{"compound": "SrAg5", "space_group": "P6/mmm", "method": "vdW-DF2", "lowest optical phonon at the zone centre (negative if imaginary) [cm⁻¹]": 34.20}
{"compound": "ZrRuNiIn", "space_group": "F-43m", "method": "PBEsol+DMFT", "computed band gap [eV]": 0.00}
{"compound": "Hf2Cr3Mn", "space_group": "R-3m", "method": "HISS", "volume [Å³/atom]": 14.1}
{"compound": "Al5As4Sb", "space_group": "R3m", "method": "vdW-DF3-opt2", "remark": "doubtful: it includes the strain energy of another functional's geometry", "formation energy [eV/atom]": -0.43}
{"compound": "TaTiSi2As2", "space_group": "P4mm", "method": "r²SCAN", "volume [Å³/atom]": 15.9}
{"compound": "Ta4Mo3", "space_group": "R-3m", "method": "GGA-PBEsol", "volume [Å³/atom]": 16.5}
{"compound": "AlN", "space_group": "F-43m", "system": "+1% biaxial strain in the (001) plane", "experimental value": "AlN (F-43m): smallest direct gap 5.93 eV (film, spectroscopic ellipsometry)", "method": "HSE", "computed smallest direct gap [eV]": 5.421}
{"compound": "CsRbCaClI3", "space_group": "Imm2", "method": "GGA-PBEsol", "remark": "doubtful", "hole mass (harmonic mean over directions) [m_e]": 1.912}
{"compound": "Ga2O3", "space_group": "Pbcn", "system": "+2% uniaxial strain along [001]", "experimental value": "Ga2O3 (phase not stated): band gap 4.8 eV (native surface oxide on Ga)", "method": "GW (G0W0 from r2SCAN)", "computed band gap [eV]": 4.51}
{"compound": "cubic titanium trialuminide", "method": "GW (G0W0 from PBE)", "density of states within about 0.2 eV of the Fermi level [states/eV per atom]": 0.621, "mean Fermi velocity [10⁵ m/s]": 5.250}
{"compound": "CdIr2Ge2", "space_group": "I4/mmm", "method": "MS-PBEl", "density of states within about 0.2 eV of the Fermi level [states/eV per atom]": 0.278}
{"compound": "NbVCu2Ge4", "space_group": "P4mm", "method": "HSE12", "density of states within about 0.2 eV of the Fermi level [states/eV per atom]": 0.112}
{"compound": "Ga3AlNAs3", "space_group": "P3m1", "method": "HSE", "volume [Å³/atom]": 19.9}
{"compound": "Er3InO", "space_group": "Pm-3m", "method": "mBEEF", "net magnetic moment [μB/atom]": 1.48}
{"compound": "Hf2RuCu", "space_group": "Fm-3m", "method": "WC", "density of states within about 0.2 eV of the Fermi level [states/eV per atom]": 0.749, "mean Fermi velocity [10⁵ m/s]": 3.760}
{"compound": "Y2AuO2", "space_group": "I4/mmm", "method": "r2SCAN+D3(BJ)", "density of states within about 0.2 eV of the Fermi level [states/eV per atom]": 0.172}
{"compound": "NaAgGa2Te4", "space_group": "I-4", "method": "r²SCAN", "remark": "without LO-TO splitting", "highest zone-center phonon frequency [cm-1]": 206}
{"compound": "TiIrNiZn", "space_group": "I-4m2", "method": "r²SCAN", "volume [Å³/atom]": 13.3}
{"compound": "ZnMoN2", "space_group": "P63mc", "system": "+3% (10-10) biaxial strain, out-of-plane dimension fixed", "method": "HSE", "remark": "doubtful", "computed smallest direct gap [eV]": 1.684}
{"compound": "MgHg2Zn2S5", "space_group": "R3m", "method": "r²SCAN", "hole mass (harmonic mean over directions) [m_e]": 0.396}
{"compound": "HfAg2", "space_group": "P4/nmm", "method": "r²SCAN", "volume [Å³/atom]": 18.9}
{"compound": "CsCaIrH6", "space_group": "F-43m", "method": "DD-r2SCANH", "computed smallest direct gap [eV]": 5.450}
{"compound": "Ga2Al3As5", "space_group": "Cm", "system": "uniaxially strained by -0.8% along [100]", "method": "HSE", "volume [Å³/atom]": 22.8}
{"compound": "Nb2Se5", "space_group": "C2/c", "method": "rev-vdW-DF2", "formation energy [eV/atom]": -0.51}
{"compound": "BaAu2Ga2", "space_group": "I4/mmm", "method": "SOGGA", "lowest optical phonon at the zone centre (negative if imaginary) [cm⁻¹]": 60.05}
{"compound": "Zn8SeTe7", "space_group": "P3m1", "system": "-3% biaxial strain in the (10-10) plane, other dimensions held", "method": "Stillinger-Weber (force field)", "remark": "without LO-TO splitting", "highest zone-center phonon frequency [cm-1]": 321}
{"compound": "Pt3Se4Te2", "space_group": "P3m1", "system": "-0.8% uniaxial strain along [11-20]", "method": "HSE06+D3(BJ)", "volume [Å³/atom]": 20.2}
{"compound": "Ta5Ru3", "space_group": "Cmmm", "method": "HSE", "lowest optical phonon at the zone centre (negative if imaginary) [cm⁻¹]": 91.88}
{"compound": "NaBC", "space_group": "P63/mmc", "system": "+3% biaxial strain in the (0001) plane, other dimensions held", "method": "GGA-PBEsol", "lowest optical phonon at the zone centre (negative if imaginary) [cm⁻¹]": 150.3}
{"compound": "Al2AsSb", "space_group": "R3m", "system": "+1% uniaxial strain along [11-20]", "method": "CAM-B3LYP", "computed smallest direct gap [eV]": 3.722}
{"compound": "TlInSeCl6", "space_group": "I-4", "system": "-1.6% uniaxial strain along [001]", "method": "HSE", "computed band gap [eV]": 2.86}
{"compound": "lithium niobite (LiNbO2)", "space_group": "P63/mmc", "system": "(10-10) biaxial strain, ε = -1%", "method": "HSE", "computed smallest direct gap [eV]": 2.353, "energy relative to the unstrained cell [meV/atom]": 2.327, "mean in-plane stress, positive in tension [GPa]": -4.002}